* ScCoRh2B in P4/mmm: r²SCAN magnetic moment 0.2 μB per atom
* tetragonal Co₂Ti₂Sc in #139: r²SCAN magnetic moment 0.0 μB per atom
* KSrCoBr5 in C2/c: r2SCAN+U+rVV10 magnetic moment 0.0 μB per atom
* monoclinic Zr₃Sc₇ in #12: r²SCAN magnetic moment 0.0 μB per atom
* orthorhombic GaLa₄C in #36: r²SCAN magnetic moment 0.0 μB per atom
* monoclinic AgTeO₄ in #10: r2SCAN+rVV10 magnetic moment 0.0 μB per atom
* monoclinic Cu₃Pd₆Mn in #11: r²SCAN magnetic moment 0.0 μB per atom
* tetragonal Fe₂ScB₂ in #139: r²SCAN magnetic moment 0.7 μB per atom
* LaCeAg2O2Te2 in P4mm: r²SCAN magnetic moment 0.0 μB per atom
* orthorhombic CrGd₂SbO₇ in #74: r2SCAN+U magnetic moment 0.9 μB per atom [measured: CrGd2SbO7 (alloy, Fd-3m): saturation moment per atom = 1.527 μB (1.8 K, magnetisation isotherm)]
* half-Heusler NiTiSb: r²SCAN magnetic moment 0.0 μB per atom
* Sr4MgRu3O12 in Im-3m: r²SCAN magnetic moment 0.0 μB per atom
* ZrCd3 in Pm-3m: r²SCAN magnetic moment 0.0 μB per atom
* monoclinic AuCu₂Sc₈ in #12: r²SCAN magnetic moment 0.0 μB per atom
* cubic ZnPtRhFe in #216: r²SCAN magnetic moment 1.1 μB per atom
* cubic Pd₄BaF₁₂ in #229: r²SCAN magnetic moment 0.0 μB per atom
* monoclinic Ag₂IrBa₈ in #12: r2SCAN+rVV10 magnetic moment 0.1 μB per atom
* tetragonal AlRuSc₆ in #139: r²SCAN magnetic moment 0.0 μB per atom
* orthorhombic MnCuKSe₂S in #63: r²SCAN magnetic moment 0.5 μB per atom
* orthorhombic Ga₂Co₃Y in #65: r²SCAN magnetic moment 0.0 μB per atom
* Tl2GaNp3O12 in C2/m: r²SCAN magnetic moment 0.0 μB per atom
* trigonal IrFeLaO₆ in #149: r2SCAN+U magnetic moment 0.0 μB per atom
* monoclinic MoFe₂Sr₃O₉ in #12: r2SCAN+U magnetic moment 0.0 μB per atom
* CoPtF6 in P-31c: r2SCAN+U magnetic moment 0.4 μB per atom
* MnSiS4 in C2/m: r2SCAN+rVV10 magnetic moment 0.0 μB per atom
* Tl3MgNi2F9 in P-3m1: r2SCAN+U magnetic moment 0.0 μB per atom
* tetragonal CuPt₉Mn₂ in #123: r²SCAN magnetic moment 0.0 μB per atom
* rhombohedral Fe₉Mo₂Ta in #166: r²SCAN magnetic moment 1.8 μB per atom
* tetragonal Ru₃CoCa₂Ge₄ in #115: r²SCAN magnetic moment 0.0 μB per atom
* RbCrV2O7 in P2/c: r2SCAN+U magnetic moment 0.3 μB per atom
* trigonal VPuPaO₆ in #163: r²SCAN magnetic moment 0.7 μB per atom
* rhombohedral HfNp₃K₃S₈ in #166: r2SCAN+rVV10 magnetic moment 0.8 μB per atom